First-principles data

wurtzite InP in P6_3mc, No. 186
functional: PET-OMAD-S (machine-learned potential)
atomic volume: 25 Å³ per atom
measured: InP (F-43m): volume = 25.41 Å³/atom (diffraction)

MgZn3O4 (magnesium zinc oxide) in P-43m, No. 215
functional: rigid-ion Morse (force field)
atomic volume: 12 Å³ per atom